Calculated properties

When AlN (P63mc) is measured, the volume is 10.43 Å³/atom (diffraction). cubic AlN (F4̄3m) was studied in r²SCAN, where its volume equals 10 Å^3/atom.